Computed values

| formula | symmetry | system | experimental value | theory | cell volume per atom [A^3/atom] |
|---|---|---|---|---|---|
| YSc2InN4 | Pmm2 | +2.4% biaxial strain in the (001) plane | - | SevenNet-0 (machine-learned potential) | 13.1 |
| Cs2S | P42/mnm | - | Cs2S (Pnma): volume = 39.93 Å³/atom (diffraction) | PBEsol+D3(BJ) | 48.4 |